DFT results

## orthorhombic Zr2Ni intermetallic (No. 70)
GGA-PBE results
volume: 18.5 Å³ per atom
experimental value: Zr2Ni (I4/mcm): volume 18.32 Å³/atom (diffraction)

## TmAuIn (P-62m)
r²SCAN results
shear modulus: 46 GPa
Young's modulus: 118 GPa

## monoclinic lithium aluminum chromium oxide (Li2AlCrO4) (No. 13)
HSE results
band gap by HSE06: 5.56 eV

## NdFe3(BO3)4 (R32)
r2SCAN+U results
spin polarisation of a current along its best direction: 0.0 %
largest altermagnetic splitting: 0.00 eV
mean altermagnetic splitting: 0.000 eV

## orthorhombic barium manganese iridium oxide (BaMnIrO6) (No. 46)
r2SCAN+U results
formation energy: -1.72 eV per atom

## PrBi6Te (Pm)
r²SCAN results
formation energy: -0.44 eV per atom

## orthorhombic KTeO3 (No. 46)
HISS results
calculated band gap by HISS: 3.23 eV
calculated excess of the least direct gap over the band gap by HISS: 0.48 eV

## orthorhombic GeS (Pnma)
HSE results
calculated band gap: 1.76 eV
experimental value: band gap 1.65 eV

## Mn4NCl5 (C2)
r2SCAN+U results
density: 3.35 g/cm³

## RuIrO4 (I41md)
r²SCAN results
density: 9.38 g/cm³
energy above competing phases: -7 meV/atom
cohesive energy: 5.21 eV/atom
states at Fermi level: 0.23 per eV per atom

## RbKPt3Au2 (R-3m), no spin
r²SCAN results
volume: 25.2 Å³ per atom

## monoclinic CoBC4N4 (No. 15)
GGA-PBEsol results
calculated least direct gap: 0.62 eV